Computed values

[DFT (LDA)] euclase (BeAlSiO4(OH)): elastic constant C33 = 322 GPa, elastic constant C44 = 105 GPa, elastic constant C66 = 80.2 GPa
[vdW-DF3-opt2] bcc Ta: elastic constant C33 = 278 GPa, elastic constant C44 = 71.9 GPa, elastic constant C66 = 71.9 GPa [lab value: C44 82 GPa (bcc)]
[hybrid DFT (HSE06)] GaAs: lattice constant a = 5.681 Å [lab value: a = 5.653 Å (300 K)]
[B3LYP] herzenbergite (SnS): electronic permittivity = 6.80 [lab value: electronic permittivity 19 (single crystal, along b, 300 K, oscillator fit to polarised far-infrared reflectivity)]
[vdW-DF3-opt2] A15 V3Sn: lattice constant a = 4.922 Å [lab value: a = 4.984 Å (A15)]
[optB86b-vdW] β-NaBH4 (P42/nmc) (remark: in the model cell's axes, which needn't be the real crystal's): elastic constant C11 = 43.1 GPa, elastic constant C12 = 8.3 GPa, elastic constant C13 = 11.1 GPa, elastic constant C33 = 47.3 GPa, elastic constant C44 = 9.4 GPa, elastic constant C66 = 9.2 GPa
[PBE0] A15 Nb3Au: spin moment of Nb = 0.18 μB
[r2SCAN+D3] BeTe (F-43m): electronic permittivity = 6.92 [lab value: electronic permittivity 7 (zinc blende, 298 K, infrared reflection)]
[PBE0] TmPO4 (I41/amd): bulk modulus = 157 GPa [lab value: bulk modulus 144 GPa (zircon, 300 K, high-pressure XRD)]
[HSEsol] Ce3Ga3Ge2O10S3 (P-62c): calculated least direct gap = 2.87 eV
[r2SCAN+rVV10] CeSi (Pnma) (remark: in its own antiferromagnetic order): net magnetic moment = 0.00 μB per atom [lab value: saturation moment per atom 0.875 μB (orthorhombic FeB-type, single crystal)]
[LAK] KSb (P21/c), on the r2SCAN+rVV10 structure: calculated least direct gap = 1.05 eV [lab value: band gap 0.9 eV]
[BEEF-vdW] monoclinic KLuW2O8: volume = 13.6 Å³ per atom [lab value: volume 12.78 Å³/atom (293 K, diffraction)]
[rev-vdW-DF2] Cs3Nb2AsSe11 (Cc): formation energy = -0.77 eV per atom
[PBE+D3] D8₈ Mn5Si3: volume = 11.2 Å³ per atom [lab value: volume 12.44 Å³/atom (diffraction)]
[r2SCAN+D3] β-CdP2 (P43212): electronic permittivity = 8.92 [lab value: CdP2 (tetragonal): electronic permittivity 7.7 (single crystal, along c, 300 K, infrared reflectivity oscillator fit)]